Calculated properties

compound; symmetry; system; method; result; experimental value
PtSnS2Se2; -; 2D form; DFT (PBEsol); "unit-cell edge length a 3.666 Å; lattice constant b 6.327 Å; mean NN distance 2.462 Å; height difference Δz between the highest and lowest atoms 3.103 Å; mean interatomic distance between platinum and its 6 nearest neighbouring atoms 2.434 Å"; -
Ni2B; No. 140; Cu substitutional on Ni (Cu(Ni)), site fraction 1/16; DFT (PBEsol); "unit-cell edge length a 4.930 Å; unit-cell parameter c 4.213 Å; average nearest-neighbor distance at the 15-coordinate dopant site 2.458 Å; ΔV/V (per-atom volumes) 0.520 %"; -
PtTiSe4; No. 164; -; PBE+D3(BJ); "unit-cell edge length a 3.637 Å; unit-cell parameter c 10.82 Å"; -
Hf2Ti3C2N3; No. 139; P substitutional on C (P(C)), dopant: P, 25%; DFT (PBE); "unit-cell edge length a 3.228 Å; unit-cell parameter c 22.12 Å; average nearest-neighbor distance at the 6-coordinate dopant site 2.343 Å; ΔV/V (per-atom volumes) 5.903 %"; -
MgGaAlO4; No. 160; -; DFT (PBEsol); "unit-cell edge length a 3.146 Å; unit-cell parameter c 25.32 Å"; -
AlB3N3P; No. 8; -; DFT (PBEsol); "unit-cell edge length a 12.22 Å; lattice constant b 2.788 Å; unit-cell parameter c 4.884 Å; crystal density 2.784 g/cm^3; mean NN distance 1.574 Å; β angle of the conventional unit cell 108.2 degrees"; -
SbSeI; No. 62; -; PBE+D3(BJ); "unit-cell edge length a 8.619 Å; lattice constant b 4.110 Å; unit-cell parameter c 10.41 Å"; a = 8.698, b = 4.127, c = 10.412 Å (structure determination, on the paper's own axes)
Sc2Al; P63/mmc; Ge substituting for Al, 1 in 12; DFT (PBE); "unit-cell edge length a 4.893 Å; unit-cell parameter c 6.142 Å; average nearest-neighbor distance at the 11-coordinate dopant site 3.076 Å; ΔV/V (per-atom volumes) -0.599 %"; -
NiAsSe; No. 198; -; DFT (PBE); unit-cell edge length a 5.880 Å; a = 5.847 Å (diffraction)
EuZn2P2; P-3m1; -; DFT (PBEsol); "unit-cell edge length a 4.019 Å; unit-cell parameter c 6.724 Å; crystal density 6.086 g/cm^3; mean NN distance 2.516 Å; mean interatomic distance between phosphorus and its 4 nearest neighbouring atoms 2.434 Å"; a = 4.087, c = 7.007 Å (300 K, powder XRD)
ordered In0.8Ga0.2Bi; No. 119; -; DFT (PBE); "unit-cell edge length a 4.800 Å; unit-cell parameter c 33.75 Å; crystal density 6.721 g/cm^3; mean NN distance 2.922 Å; shortest interatomic distance 2.841 Å"; -
ordered Sn0.1Si0.4Ge0.5; No. 82; B substitutional on Si (B(Si)), dopant: B, 8.33%; DFT-LDA; "unit-cell edge length a 8.799 Å; unit-cell parameter c 5.537 Å; average nearest-neighbor distance at the 4-coordinate dopant site 2.105 Å; ΔV/V (per-atom volumes) -2.833 %"; -
VTa3O10; No. 6; N substitutional on O (N(O)) (site 10 of 10), dopant: N, 2.5%; DFT (PBEsol); "unit-cell edge length a 3.895 Å; lattice constant b 3.782 Å; unit-cell parameter c 12.70 Å; average nearest-neighbor distance at the 2-coordinate dopant site 1.983 Å; ΔV/V (per-atom volumes) 0.307 %"; -
SnGe4SiN8; No. 12; Sb substitutional on Ge (Sb(Ge)) (4-fold site), site fraction 1/8; DFT (PBEsol); "unit-cell edge length a 10.16 Å; lattice constant b 5.914 Å; unit-cell parameter c 5.949 Å; average nearest-neighbor distance at the 4-coordinate dopant site 2.087 Å; ΔV/V (per-atom volumes) 3.675 %"; -
Pd2Pt2GeSi3; No. 6; Ga substitutional on Si (Ga(Si)) (site 2 of 3), dopant: Ga, 16.7%; r2SCAN meta-GGA; "unit-cell edge length a 5.648 Å; lattice constant b 3.554 Å; unit-cell parameter c 6.118 Å; average nearest-neighbor distance at the 8-coordinate dopant site 2.667 Å; ΔV/V (per-atom volumes) 0.439 %"; -
SnGe; P3m1; under +1% of biaxial strain in the (0001) plane; DFT (PBEsol); "unit-cell edge length a 4.346 Å; unit-cell parameter c 14.19 Å"; -
ordered InAs0.8Sb0.2; No. 160; Mg substitutional on In (Mg(In)) (site 1 of 5), dopant: Mg, 20%; DFT (PBEsol); "unit-cell edge length a 4.319 Å; unit-cell parameter c 54.14 Å; average nearest-neighbor distance at the 4-coordinate dopant site 2.626 Å; ΔV/V (per-atom volumes) -1.166 %"; -
Mg3ZnO4; Cmmm; Ga substituting for Zn, 1 in 4; DFT (PBE); "unit-cell edge length a 6.071 Å; lattice constant b 8.586 Å; unit-cell parameter c 3.039 Å; average nearest-neighbor distance at the 6-coordinate dopant site 2.172 Å; ΔV/V (per-atom volumes) 1.698 %"; -
In2Ga2AsSb3; R3m; Pb substituting for In (site 2 of 2), 1 in 8; r2SCAN meta-GGA; "unit-cell edge length a 4.436 Å; unit-cell parameter c 43.51 Å; average nearest-neighbor distance at the 4-coordinate dopant site 2.899 Å; ΔV/V (per-atom volumes) 1.338 %"; -
BAlN2; No. 115; -1% biaxial strain in the (001) plane, indexed on the ordered cell; DFT (PBEsol); "unit-cell edge length a 2.769 Å; unit-cell parameter c 4.152 Å"; -
Al4Ni3Pt; No. 146; Ga substitutional on Al (Ga(Al)) (next to 6 Al, 6 Ni and 1 Pt), dopant: Ga, 6.25%; DFT (PBEsol); "unit-cell edge length a 6.580 Å; unit-cell parameter c 8.115 Å; average nearest-neighbor distance at the 13-coordinate dopant site 2.689 Å; ΔV/V (per-atom volumes) 0.036 %"; -
ordered Ge0.5Si0.5O2; No. 14; -; DFT (PBEsol); "unit-cell edge length a 5.119 Å; lattice constant b 4.318 Å; unit-cell parameter c 5.118 Å; β angle of the conventional unit cell 113.9 degrees"; -
Na5ClBr4; I4/mmm; -; DFT (PBE); "unit-cell edge length a 4.232 Å; unit-cell parameter c 29.87 Å; crystal density 2.918 g/cm^3; mean NN distance 2.938 Å; shortest interatomic distance 2.868 Å"; -
macedonite (TiPbO3); -; In substitutional on Pb (In(Pb)), site fraction 1/6; DFT (PBEsol); "unit-cell edge length a 3.832 Å; unit-cell parameter c 4.372 Å; average nearest-neighbor distance at the 8-coordinate dopant site 2.563 Å; ΔV/V (per-atom volumes) 1.066 %"; -